Within r²SCAN+U, orthorhombic Ba$_{2}$CrO$_{4}$ (space group Pnma, No. 62) (remark: the magnetic order is undecided) is found to have a largest atomic moment of 1.48 μB, a magnetisation of 0.10 T and a lead of parallel spins over the best other order of 0.0 meV per magnetic atom.
orthorhombic LiMnIr$_{6}$ (space group Pmmm, No. 47) was studied in r²SCAN, where its largest atomic moment equals 3.49 μB, its magnetisation equals 0.00 T, its size of the spin polarisation at Fermi level equals 0.00 % and its lead of parallel spins over the best other order equals -110 meV per magnetic atom.
Within r²SCAN, trigonal MnFeS$_{2}$ (space group P$\bar{3}$m1, No. 164) (remark: the magnetic order is undecided) is found to have a largest atomic moment of 4.18 μB, a magnetisation of 0.18 T, a size of the spin polarisation at Fermi level of 100 % and a lead of parallel spins over the best other order of -154 meV per magnetic atom.
Mn2FeGa (space group Imm2) was studied in r²SCAN, where its largest atomic moment equals 3.33 μB, its magnetisation equals 0.00 T and its size of the spin polarisation at Fermi level equals 0.00 %. In the lab, Mn2FeGa (tetragonal Heusler (D0_22-type), I4/mmm) shows a saturation moment per atom of 0.1775 μB (5 K, magnetometry).
Fe5Co7Si4 (space group P-43m) was studied in r²SCAN, where its largest atomic moment equals 3.00 μB, its magnetisation equals 1.54 T, its size of the spin polarisation at Fermi level equals 100 % and its lead of parallel spins over the best other order equals 249 meV per magnetic atom.
tetragonal Ti$_{4}$VC$_{4}$N (space group I4/m, No. 87) was studied in r²SCAN, where its largest atomic moment equals 0.66 μB, its magnetisation equals 0.00 T, its size of the spin polarisation at Fermi level equals 0.00 % and its lead of parallel spins over the best other order equals -24 meV per magnetic atom.
orthorhombic La$_{4}$RuN$_{5}$ (space group Immm, No. 71) was studied in r²SCAN+rVV10, where its largest atomic moment equals 0.72 μB, its magnetisation equals 0.06 T, its size of the spin polarisation at Fermi level equals 38 % and its lead of parallel spins over the best other order equals 7 meV per magnetic atom.
monoclinic La$_{4}$TiV$_{4}$O$_{15}$ (space group C2/c, No. 15) was studied in r²SCAN, where its largest atomic moment equals 1.09 μB, its magnetisation equals 0.00 T and its lead of parallel spins over the best other order equals -7 meV per magnetic atom.
Within r²SCAN, CsTi3GeBi4 (space group P6/mmm) (remark: the magnetic order is undecided) is found to have a largest atomic moment of 0.51 μB, a magnetisation of 0.08 T, a size of the spin polarisation at Fermi level of 39 % and a lead of parallel spins over the best other order of 0.0 meV per magnetic atom.
Cu2GaO4 (space group R-3m) was studied in r²SCAN, where its largest atomic moment equals 0.70 μB, its magnetisation equals 0.00 T, its size of the spin polarisation at Fermi level equals 0.00 % and its lead of parallel spins over the best other order equals -14 meV per magnetic atom.
Within r²SCAN+U, orthorhombic NiPd$_{3}$O$_{4}$ (space group Pnnm, No. 58) is found to have a largest atomic moment of 1.59 μB, a magnetisation of 0.00 T and a lead of parallel spins over the best other order of -6 meV per magnetic atom.
Within r²SCAN+U, orthorhombic PtVO$_{4}$ (space group Cmmm, No. 65) is found to have a largest atomic moment of 0.84 μB, a magnetisation of 0.00 T and a lead of parallel spins over the best other order of -17 meV per magnetic atom.